Computed values

Crystal & Space group & Functional & Volume [Å³/atom] & measured \\
\hline
luzonite-type In$_3$GaAs$_4$ & P-43m & GGA-PBEsol & 26.8 & - \\
ferroelectric LiNbO$_3$ & - & GGA-PBEsol & 10.6 & volume = 10.63 Å³/atom (293 K, diffraction) \\